| Crystal | Space group | System | Method | Computed VBM–CBM gap [eV] | experimental value |
|---|---|---|---|---|---|
| InGa2P3 | I-4m2, tetragonal | uniaxial [100] strain of -3.6% | r2SCAN meta-GGA | 1.42 | - |
| ordered PbS0.5Se0.5 | - | atomically thin sheet, strained +1% along both in-plane axes | LDA (VWN) | 1.29 | - |
| LiIO3 (lithium iodate) | P63, hexagonal | uniaxial [0001] strain of +2% | HSE06 hybrid DFT | 4.68 | unstrained LiIO3 (P63): band gap = 4.37 eV (room-temperature experimental gap) |
| HfZrN2 | P4/mmm | -2% biaxial strain in the (001) plane | DFT-LDA | 0.00 | - |
| CsCu2Cl3 | Cmcm, orthorhombic | - | PBE0 | 4.42 | CsCu2Cl3 (Cmcm): optical gap = 4.33 eV (film, 90 K, optical absorption) |
| ordered K0.5Na0.5TaO3 | P4/mmm, tetragonal | - | DFT (PBE) | 2.19 | - |
| ordered Si0.5Ge0.5 | Imm2, orthorhombic | - | GW (G₀W₀@PBE) | 1.01 | Si0.5Ge0.5 (alloy, amorphous): optical gap = 1.43 eV (film, hydrogenated a-Si,Ge:H, about 50 at.% Ge, magnetron sputtered, Tauc plot) |
| Bi3SbTe6 | R3m, rhombohedral | biaxially strained by -0.8% in the (0001) plane | PBE+D3(BJ) | 0.20 | - |